First-principles data

Within r2SCAN meta-GGA, AuCu2SbS4 [No. 121] (-2% axial strain in the [001] direction) is found to have a density of states within about 0.2 eV of the Fermi level of 0.080 states/eV per atom, an energy relative to the unstrained cell of 1.011 meV/atom and a uniaxial stress, positive in tension of -0.778 GPa. BrF5 [Cmc21] (at 3 GPa) was studied in HISS, where its calculated band gap equals 5.72 eV. hexagonal delafossite ScCuO2 (-3% [1-100] uniaxial strain, lateral dimensions fixed) was studied in HSE12, where its calculated band gap equals 4.02 eV. Measurements on unstrained ScCuO2 (phase not stated) find an optical gap of 3.3 eV. GaN [R3m] (at 7.5 GPa) was studied in r2SCAN+D4, where its mean electronic relative permittivity equals 5.325, its long-wavelength refractive index (mean over directions) equals 2.308 and its birefringence (extraordinary less ordinary index) equals 0.015. Measurements on GaN (hexagonal, P63mc) at ambient pressure find a refractive index of 2.4. Measurements on GaN (wurtzite, P63mc) at ambient pressure find an electronic permittivity of 5.35 (high-frequency). AgCu5 [P4/mmm] was studied in WC, where its volume equals 12.2 Å³/atom. CaMgSe2 [No. 63] was studied in SevenNet-0+D3(BJ) (machine-learned potential), where its highest zone-centre vibration of the computed cell equals 293.4 cm⁻¹. stannite CuZn2InS4 [I-42m] (+2.4% uniaxial strain along [110], other dimensions held) was studied in r2SCANh, where its calculated smallest direct gap equals 1.783 eV. InGaZnO4 [R3m] (-2% biaxial strain in the (11-20) plane) was studied in DFT (PBEsol), where its energy relative to the unstrained cell equals 7.479 meV/atom and its mean in-plane stress, positive in tension equals -4.624 GPa. HfTiMoPd [No. 99] was studied in r2SCAN meta-GGA, where its density of states within about 0.2 eV of the Fermi level equals 0.623 states/eV per atom, its mean Fermi velocity equals 3.959 10⁵ m/s, its Drude plasma energy (mean over directions) equals 4.380 eV, its Drude plasma energy (in the basal plane) equals 4.662 eV, its Drude plasma energy (along c) equals 3.750 eV and its resistivity times mean free path, ρλ (mean over directions) equals 12.76 10⁻¹⁶ Ω m². BaNbP2O8 [C2/m] (+2.25% uniaxial strain along [100]) was studied in r2SCAN meta-GGA, where its lowest optical phonon at the zone centre (negative if imaginary) equals 58.37 cm⁻¹. Ca3AlO [Pm-3m] (-1% uniaxial strain along [110]) was studied in HSE03, where its density of states within about 0.2 eV of the Fermi level equals 0.540 states/eV per atom. Nb2W2CN3 [No. 6] was studied in PBEsol+DMFT, where its largest lasting moment of a d shell in the paramagnet equals 0.074 μB, its largest instantaneous moment of a d shell equals 1.599 μB and its mass enhancement of the quasiparticles equals 1.030. AlGa4N3O3 [No. 25] was studied in DFT-LDA (remark: doubtful), where its hole mass (harmonic mean over directions) equals 1.952 m_e. Within WC, HgGaAsS [No. 160] (remark: doubtful: it includes the strain energy of another functional's geometry) is found to have a formation energy of -0.30 eV/atom. KBrF6 [No. 166] was studied in r2SCAN meta-GGA (remark: without LO-TO splitting), where its highest zone-center phonon equals 566 cm-1. Experimentally, KBrF6 (R-3) has a highest zone-centre phonon of 566 cm⁻¹ (powder, Raman spectroscopy at room temperature). PbTe [No. 194] (+1.6% [11-20] uniaxial strain, lateral dimensions fixed) was studied in MS2, where its energy relative to the unstrained cell equals 1.422 meV/atom and its uniaxial stress, positive in tension equals 0.868 GPa. Within HSE06 hybrid DFT, Rh2Ni2Mg3In [No. 69] ((100)-plane biaxial strain: +3%) is found to have a lowest optical phonon at the zone centre (negative if imaginary) of 76.61 cm⁻¹. Within DFT (PBEsol), Mg3Sc4Hf [No. 123] is found to have a formation energy of -0.02 eV/atom. Within PET-OMat-S (machine-learned potential), Ru4NiAl5 [No. 123] is found to have a volume of 13.3 Å³/atom. BiSBr [No. 11] was studied in r2SCAN+D3(BJ), where its lowest optical phonon at the zone centre (negative if imaginary) equals 27.32 cm⁻¹. Hf2PtH2 [No. 139] was studied in DFT (PBEsol), where its elastic constant C33 equals 240.6 GPa, its elastic constant C44 equals 58.33 GPa, its Drude plasma energy (mean over directions) equals 5.437 eV, its Drude plasma energy (in the basal plane) equals 5.731 eV, its Drude plasma energy (along c) equals 4.795 eV and its resistivity times mean free path, ρλ (mean over directions) equals 8.120 10⁻¹⁶ Ω m². Within PET-OMAD-S (machine-learned potential), GaIn2BAs4 [P3m1] is found to have a shear modulus (Hill average) of 27.95 GPa, a Young's modulus (Hill average) of 73.19 GPa, an elastic constant C11 of 93.30 GPa, an elastic constant C12 of 47.54 GPa, an elastic constant C13 of 37.06 GPa and an elastic constant C33 of 154.6 GPa. Within HSE06 hybrid DFT, Li2InAlSe3S [Cm] is found to have a calculated band gap of 2.57 eV. Within PBE0@PBE, CaMoS4 [I41/a] is found to have a calculated band gap of 2.06 eV. CdHg3Se2Te2 [No. 35] was studied in PET-OMat-S (machine-learned potential), where its lowest optical phonon at the zone centre (negative if imaginary) equals 11.42 cm⁻¹. Within DFT-LDA, Ti2NiAu [P4mm] (-2.4% biaxial strain in the (100) plane) is found to have a volume of 14.0 Å³/atom. Within PET-MAD-S 1.6+D3(BJ) (machine-learned potential), CdZn2Se3 [No. 44] is found to have a mean lattice thermal conductivity at 300 K of 8.042 W/(m K) and a mean lattice thermal conductivity at 300 K with a single isotope of each element of 8.298 W/(m K). Ni2Te [No. 63] was studied in DFT-LDA (remark: without LO-TO splitting), where its highest zone-center phonon equals 286 cm-1. Within HSE06 hybrid DFT, LiTi2As3 [No. 115] is found to have a volume of 16.0 Å³/atom. Within r2SCAN meta-GGA, cubic LuH2 is found to have a volume of 10.4 Å³/atom. Experiment gives LuH2 (Fm-3m) a volume of 10.62 Å³/atom (diffraction). Within DFT (PBEsol), Mg3BiI3 [No. 6] is found to have a volume of 39.8 Å³/atom. Within r2SCAN meta-GGA, SiO2 [No. 9] ((010)-plane biaxial strain: +0.8%) is found to have a longest distance from Si to its first shell of neighbours of 1.614 Å.